First-principles data

When In2GaAl3N6 (P3m1) (at 2.5 GPa) is calculated with DFT (PBE) (remark: doubtful), the mean electronic relative permittivity is 5.968 and the long-wavelength refractive index (mean over directions) is 2.443.
In experiments on unstrained GaP (F-43m), the electronic permittivity is 9.11 (300 K) and the refractive index is 3.3 (at 1-2 THz). We ran DFT (PBE) on wurtzite GaP (P63mc) (+3% biaxial strain in the (0001) plane, other dimensions held) (remark: doubtful) and found that its mean electronic relative permittivity is 10.93 and its long-wavelength refractive index (mean over directions) is 3.306.
When InGa4AlP6 (R3) (+2% biaxial strain in the (0001) plane) is calculated with DFT (PBEsol) (remark: doubtful), the mean electronic relative permittivity is 10.43 and the long-wavelength refractive index (mean over directions) is 3.229.
When lanthanum copper oxytelluride (P4/nmm) is calculated with DFT (PBEsol) (remark: doubtful), the mean electronic relative permittivity is 9.550 and the long-wavelength refractive index (mean over directions) is 3.090.
We ran DFT (LDA) on GeSi5N8 (F-43m) and found that its mean electronic relative permittivity is 5.463, its long-wavelength refractive index (mean over directions) is 2.337 and its birefringence (extraordinary less ordinary index) is 0.000.
In the lab, unstrained Rb2SnCl6 (Fm-3m) shows a refractive index of 1.665 (powder, at 589 nm, grain immersion in white light). When vacancy-ordered double perovskite rubidium hexachlorostannate (+3% uniaxial strain along [110], other dimensions held) is calculated with DFT (r2SCAN), the mean electronic relative permittivity is 2.677 and the long-wavelength refractive index (mean over directions) is 1.636.
Measurements on GeO2 (P42/mnm) find an electronic permittivity of 4.1 (in the basal plane) and a refractive index of 2.05 (tetragonal, rutile). When argutite (germanium dioxide) is calculated with DFT (PBE) (remark: doubtful), the mean electronic relative permittivity is 4.564 and the long-wavelength refractive index (mean over directions) is 2.136.
When C (Fd-3m) is measured, the electronic permittivity is 5.67 (diamond, square of refractive index, labelled sodium D line) and the refractive index is 2.42 (diamond, average index). When C (graphite, P63/mmc) is measured, the size of the birefringence is 0.5 (single crystal). We ran DFT (PBEsol) on cubic diamond (carbon) and found that its mean electronic relative permittivity is 5.840, its long-wavelength refractive index (mean over directions) is 2.417 and its birefringence (extraordinary less ordinary index) is 0.000.
When Cd3ZnS3Se (R3m) is calculated with DFT (PBEsol) (remark: doubtful), the mean electronic relative permittivity is 6.955 and the long-wavelength refractive index (mean over directions) is 2.637.
We ran DFT (PBEsol) on InAl5As6 (P3m1) (remark: doubtful) and found that its mean electronic relative permittivity is 10.21 and its long-wavelength refractive index (mean over directions) is 3.195.
Experimentally, unstrained SiC (3C, F-43m) has an electronic permittivity of 6.38 (infrared transmission) and a refractive index of 2.55. Experimentally, unstrained SiC (phase not stated) has a size of the birefringence of 0.043 (single crystal, at 589 nm). We ran DFT (PBEsol) on 3C-silicon carbide (F-43m) (+4.5% biaxial strain in the (001) plane, other dimensions held) and found that its mean electronic relative permittivity is 7.383, its long-wavelength refractive index (mean over directions) is 2.717 and its birefringence (extraordinary less ordinary index) is -0.041.
When Al3PAs2 (P3m1) is calculated with PBE+D3(BJ), the mean electronic relative permittivity is 8.954.